Calculated properties

IrLaGe<sub>3</sub> (I4mm), +1% (001) biaxial strain | MACE-MPA-0 (machine-learned potential) | E<sub>strained</sub> − E<sub>unstrained</sub>: 2.491 meV atom⁻¹ | avg. in-plane stress (+ = tension): 1.937 GPa
HfZr<sub>2</sub>O<sub>6</sub> (P-3m1), at 5 GPa | GGA-PBE | relative volume variation: -1.983 %
WMo3S8 (Pmm2) | MACE-MPA-0+D3(BJ) (machine-learned potential) | volume: 18 Å^3/atom
GeSb<sub>2</sub>S<sub>4</sub>, two-dimensional structure | WC (remark: doubtful: the gap is so narrow that the bands may be crossed or inverted) | calculated electronic band gap: 0.0 eV
FeScGe (P-62m), ferromagnetic | GGA-PBE | volume: 16 Å^3/atom
HfTaC2 (Cm) | GGA-PBE | DOS within ~0.4 eV of E<sub>F</sub>: 0.262 states/eV per atom
TaSbS5 (Pm), at 12 GPa | DFT-LDA | volume: 18 Å^3/atom
Al<sub>4</sub>TeSe<sub>2</sub>S (P3m1), [1-100] axis strained uniaxially by -0.8% | PBE+D3(BJ) | volume: 25 Å^3/atom
HfFe<sub>2</sub>BaO<sub>6</sub> (P4/mmm) | GGA-PBEsol | crystal density: 8.296 g/cm3 | avg. NN distance r<sub>NN</sub>: 2.009 Å | lattice parameter a: 3.746 Å | lattice constant c: 7.468 Å | mean distance between the iron site and the 6 closest atoms: 1.891 Å
GeSi<sub>7</sub>C<sub>8</sub> (Pm) | r²SCAN | volume: 11 Å^3/atom
rutile NbO<sub>2</sub>, at 12 GPa | r2SCAN+rVV10 | DOS within ~0.2 eV of E<sub>F</sub>: 0.419 states/eV per atom
VBiS<sub>4</sub> (P-6m2), [1-100] axis strained uniaxially by -1.2% | PBE+D3(BJ) | DOS within ~0.2 eV of E<sub>F</sub>: 0.656 states/eV per atom | spin polarization ratio near the Fermi energy: -21.06 % | largest atomic spin magnetic moment: 0.815 μ_B | E<sub>strained</sub> − E<sub>unstrained</sub>: 0.762 meV atom⁻¹ | uniaxial stress (+ tensile, − compressive): -0.999 GPa
Ga<sub>3</sub>InN<sub>4</sub> (P3m1) | SCAN (remark: doubtful: it includes the strain energy of another functional's geometry) | ΔE<sub>f</sub>: -0.4 eV/atom
YSc2N3 (C2/m), C2/m order with 44% unlike pairs | GGA-PBE | ΔE<sub>f</sub>: -1.8 eV/atom
SnSi<sub>2</sub> (I-4m2), -1.6% (110) biaxial strain | GFN1-xTB (tight binding) | min. optical phonon freq. at Γ (imag. as negative): 25.91 1/cm
Ti<sub>5</sub>SiN<sub>8</sub> (I-4), [100] axis strained uniaxially by +2% | GLLB-SC | m<sub>e</sub>*: 1.28 m_e
Ti<sub>2</sub>CaPbO<sub>6</sub> (Cmcm) | LAK (remark: doubtful) | m<sub>e</sub>*: 0.83 m_e
Co6Pd (C2/m), -1.2% biaxial strain in the (001) plane | GGA-PBEsol | net magnetic moment μ: 1.5 μB per atom
CdK<sub>4</sub>As<sub>2</sub> (R-3m) | GGA-PBEsol | crystal density: 2.647 g/cm3 | avg. NN distance r<sub>NN</sub>: 2.977 Å | lattice parameter a: 5.737 Å | lattice constant c: 27.64 Å | mean distance between the cadmium site and the 2 closest atoms: 2.479 Å [experiment: a = 5.797, c = 27.724 Å (diffraction structure determination)]
ZrN (Fm-3m), lattice parameters set to NbN values | DFT-LDA | DOS within ~0.2 eV of E<sub>F</sub>: 0.278 states/eV per atom
RuRhCo6 (Pmm2), +1.8% shear strain between [010] and [001] | PET-OMat-S (machine-learned potential) | E<sub>strained</sub> − E<sub>unstrained</sub>: 1.128 meV atom⁻¹ | shearing stress: 1.677 GPa
SiGe (P2<sub>1</sub>/m), +1% (001) biaxial strain | GGA-PBEsol (remark: doubtful) | m<sub>e</sub>*: 0.26 m_e
Al<sub>2</sub>Zr<sub>4</sub>CN (P-3m1) | PET-OMat-S (machine-learned potential) | elastic constant C<sub>44</sub>: 86.94 GPa
SnZr<sub>2</sub>HfO<sub>8</sub> (Amm2), under +6.75% shear between [001] and [100] | GGA-PBEsol | m<sub>e</sub>*: 0.54 m_e